formula	symmetry	case	functional	remark	result	measured
orthorhombic VWIrPt	Pmmm, #47	fixed VWIrNi cell	MS0	-	density of states within about 0.2 eV of the Fermi energy 0.445 states/eV per atom; average Fermi velocity 6.534 10⁵ m/s	-
tetragonal WMoN	P4/nmm, #129	-	optB88-vdW	-	density of states within about 0.2 eV of the Fermi energy 0.430 states/eV per atom	-
A15 Cr3Si	-	-	LDA	-	density of states within about 0.2 eV of the Fermi energy 0.680 states/eV per atom	-
rhombohedral Pt2Au3	R-3m, #166	(0001) in-plane biaxial strain of +2%, no out-of-plane cell relaxation	PBEsol	-	density of states within about 0.2 eV of the Fermi energy 0.486 states/eV per atom; total energy per atom referenced to zero strain 18.44 meV/atom; ⟨σ∥⟩ (tension positive) 8.469 GPa	-
rhombohedral BaRh2As	R-3m, #166	fixed BaRh2Sb cell	HSE06	-	density of states within about 0.2 eV of the Fermi energy 0.266 states/eV per atom; average Fermi velocity 5.671 10⁵ m/s	-
tetragonal Cd3IrAu2	P4/mmm, #123	-	rMS-RPBEl	doubtful: it relaxed to a cell whose proportions differ from the given one's by over 8%	density of states within about 0.2 eV of the Fermi energy 0.423 states/eV per atom	-
trigonal WNbS2Se2	P3m1, #156	-	LDA (VWN)	-	density of states within about 0.2 eV of the Fermi energy 0.486 states/eV per atom	-
orthorhombic Ta2Nb2CN	Imm2, #44	fixed Ta2Mo2CN cell	BEEF-vdW	-	density of states within about 0.2 eV of the Fermi energy 0.741 states/eV per atom	-
Sn3SSe3Te2	P3m1	on the lattice of Zr3SSe3Te2	LDA	-	density of states within about 0.2 eV of the Fermi energy 0.286 states/eV per atom	-
BaMnGa2Ge	P4/mmm	+2.4% biaxial strain in the (100) plane	WC	-	density of states within about 0.2 eV of the Fermi energy 0.450 states/eV per atom; total energy per atom referenced to zero strain 15.41 meV/atom; ⟨σ∥⟩ (tension positive) 4.644 GPa	-
orthorhombic ScHf4Ti	Amm2, #38	-	PBEsol	-	density of states within about 0.2 eV of the Fermi energy 0.731 states/eV per atom	-
hexagonal YCu	P6_3/mmc, #194	fixed YPt cell	HSE06	-	density of states within about 0.2 eV of the Fermi energy 0.899 states/eV per atom; near-EF spin polarization 28.07 %; largest atomic spin magnetic moment 0.157 μB	-
MoAs2	C2/m	+4.5% shear strain between [001] and [010]	AM05	-	density of states within about 0.2 eV of the Fermi energy 0.350 states/eV per atom	-
cubic MgPd2Sn	Fm-3m, #225	-	HSE06	-	density of states within about 0.2 eV of the Fermi energy 0.278 states/eV per atom; average Fermi velocity 12.11 10⁵ m/s	-
Ti6InSb2	P-62m	-	r²SCAN+SOC	-	density of states within about 0.2 eV of the Fermi energy 0.530 states/eV per atom	-
rhombohedral La2PdTe	R-3m, #166	-	HSE06	-	density of states within about 0.2 eV of the Fermi energy 0.403 states/eV per atom; average Fermi velocity 2.123 10⁵ m/s	-
BaRuAs	P4/nmm	-	WC	doubtful: it relaxed to a cell whose proportions differ from the given one's by over 8%	density of states within about 0.2 eV of the Fermi energy 0.779 states/eV per atom	-
tetragonal TiVAs	P4/nmm, #129	-	LDA	-	density of states within about 0.2 eV of the Fermi energy 0.647 states/eV per atom	-
cubic Gd3ScN	Pm-3m, #221	-	PBEsol+SOC	-	density of states within about 0.2 eV of the Fermi energy 1.226 states/eV per atom; largest atomic spin magnetic moment 6.864 μB; largest absolute orbital contribution to an atom's magnetic moment 0.032 μB	-
cubic Ra2ZnSO6	Fm-3m, #225	-	LDA	-	density of states within about 0.2 eV of the Fermi energy 0.450 states/eV per atom	-
orthorhombic YWO4	Cmmm, #65	-	AM05	-	density of states within about 0.2 eV of the Fermi energy 0.425 states/eV per atom	-
bcc Ta	-	uniaxial [111] strain of +2.4%, laterally clamped	r2SCAN	-	density of states within about 0.2 eV of the Fermi energy 1.328 states/eV per atom; average Fermi velocity 5.884 10⁵ m/s; ħω_p (directional average) 8.583 eV; intraband plasma frequency ωp (E ∥ ab) 8.589 eV; Drude ħω_p (c-axis component) 8.570 eV; mean ρ0 × λ over crystal directions 4.456 10⁻¹⁶ Ω m²	unstrained Ta (Im-3m): plasma energy 7.2 eV (295 K, Drude fit), plasma energy 6.2 eV
tetragonal SrMg6Y	P4/mmm, #123	-	LDA	-	density of states within about 0.2 eV of the Fermi energy 0.862 states/eV per atom	-
Ru3Ir	Pmm2	-	HSE06	-	density of states within about 0.2 eV of the Fermi energy 0.688 states/eV per atom; average Fermi velocity 6.643 10⁵ m/s	-
NiAs-type SnCu	-	-	r2SCAN	-	density of states within about 0.2 eV of the Fermi energy 0.317 states/eV per atom; average Fermi velocity 11.88 10⁵ m/s	-
2H-TaS2	P6_3/mmc, #194	uniaxially strained by +3% along [1-100]	r²SCAN-L	-	density of states within about 0.2 eV of the Fermi energy 0.821 states/eV per atom	-
fluorite-type CoSi2	-	-	HSE06	-	density of states within about 0.2 eV of the Fermi energy 0.261 states/eV per atom; average Fermi velocity 9.754 10⁵ m/s	-
rhombohedral Sn3Si4C3	R3m, #160	-	HSE06	-	density of states within about 0.2 eV of the Fermi energy 0.120 states/eV per atom	-
trigonal TiSTe	P-3m1, #164	(0001) in-plane biaxial strain of -4.5%, no out-of-plane cell relaxation	HSEsol	-	density of states within about 0.2 eV of the Fermi energy 0.368 states/eV per atom	-
cubic KBaTa2O6	Fm-3m, #225	-	HSE06	-	density of states within about 0.2 eV of the Fermi energy 0.149 states/eV per atom; VRH shear modulus G 118.7 GPa; aggregate Young's modulus Y (VRH) 298.6 GPa; elastic stiffness constant C11 412.6 GPa; elastic stiffness constant C12 102.2 GPa; elastic stiffness constant C44 99.10 GPa	-
monoclinic HfRuTi2N2	Pm, #6	-	r²SCAN+SOC	-	density of states within about 0.2 eV of the Fermi energy 0.490 states/eV per atom	-
orthorhombic TiMo3B4	Pmm2, #25	-	GAM	-	density of states within about 0.2 eV of the Fermi energy 0.375 states/eV per atom	-